DFT results

When MgScInSiO6 in R3 is calculated with r²SCAN, the formation energy per atom is -2.88 eV/atom. When Zr4Cu3Ni5Sn4 in P-43m is calculated with PET-OMat-S (machine-learned potential) (remark: without LO-TO splitting), the top zone-centre optical mode is 219 cm^-1. We ran HSE on Pb2S3 in C2/c, #15 and found that its computed lowest direct band-gap energy E_dir is 1.605 eV. We ran GGA-PBEsol on ZrRh2Ga in Fm-3m, #225 and found that its formation energy per atom is -0.86 eV/atom. When Al is calculated with WC, the incompressibility is 80 GPa. In experiments on Al (Fm-3m), the bulk modulus is 72.2 GPa (300 K). We ran r²SCAN on B2 MgLa in Pm-3m, #221 and found that its average DOS within approximately ±0.2 eV of the Fermi level is 1.013 states/eV per atom, its mean carrier speed at the Fermi energy is 3.489 10⁵ m/s, its VRH shear modulus G is 20.26 GPa, its E_VRH is 50.78 GPa, its elastic constant C11 is 44.91 GPa and its elastic constant C12 is 28.96 GPa. When AlB2-type TiB2 (+1.2% uniaxial strain along [11-20]) is calculated with r²SCAN, the average DOS within approximately ±0.2 eV of the Fermi level is 0.130 states/eV per atom, the E_strain is 2.445 meV/atom and the σ (uniaxial, tension positive) is 7.623 GPa. We ran r²SCAN on CaNbVO6 in P-1 (P-1 order with 33% unlike pairs) and found that its lowest photon energy hν with α ≥ 10 μm⁻¹ is 3.506 eV, its reflectance at 589 nm is 15.95 %, its refractive index at 589 nm is 2.330, its optical extinction coefficient at a wavelength of 589 nm is 0.000 and its refractive index at 193 nm is 1.992. We ran HSE on tetragonal CsPbBr3 (-3% uniaxial strain along [100]) and found that its volume is 40.9 Å3/atom. Measurements on unstrained CsPbBr3 (Pnma) find a volume of 39.83 Å³/atom (diffraction). We ran SG4 on Co2TaSi2 in I4/mmm, #139 (+2.4% biaxial strain in the (100) plane, other dimensions held) and found that its average DOS within approximately ±0.2 eV of the Fermi level is 0.504 states/eV per atom, its E_strain is 22.22 meV/atom and its mean in-plane normal stress in the tension-positive convention is 11.47 GPa. We ran GGA-PBEsol on VP4 in C2/c, #15 (+1% biaxial strain in the (100) plane) and found that its volume is 15.5 Å3/atom. We ran r2SCAN-L on TiCrIrZn in F-43m, #216 (-1% uniaxial strain along [001]) and found that its average DOS within approximately ±0.2 eV of the Fermi level is 0.208 states/eV per atom, its mean carrier speed at the Fermi energy is 2.222 10⁵ m/s, its electron spin polarization in an energy window around E_F is -23.62 %, its maximum local spin moment is 3.089 μB and its σ (uniaxial, tension positive) is -1.397 GPa. We ran GGA-PBEsol on Cd3SnSi2O8 in C2/m, #12 and found that its lowest photon energy hν with α ≥ 10 μm⁻¹ is 2.039 eV, its reflectance at 589 nm is 24.18 %, its refractive index at 589 nm is 2.773, its optical extinction coefficient at a wavelength of 589 nm is 0.628, its refractive index at 193 nm is 1.990 and its optical extinction coefficient at a wavelength of 193 nm is 0.742. We ran rigid-ion Morse (force field) on Sr2ZrSnO6 in P21/c, #14 and found that its volume is 13.7 Å3/atom. We ran r²SCAN on Y2Ru3RhB4C2 in C222, #21 (on the lattice of Y2Co3RhB4C2) and found that its average distance from each atom to its closest neighbor is 1.849 angstrom and its Ru-site bond length averaged over the 4 nearest neighbours is 2.128 angstrom. When NiTi in P-3 (+1.12% shear strain between [0001] and [1-100]) is calculated with r2SCAN+rVV10, the average DOS within approximately ±0.4 eV of the Fermi level is 1.075 states/eV per atom.